How well do first-principles methods describe C4H8CuN2O6 (P21/c)?

Volume. Calculations give 10.27 Å³/atom with r2SCAN+U+rVV10 and 10.24 Å³/atom with r2SCAN+rVV10. Measurements give 10.68 Å³/atom (298 K, diffraction).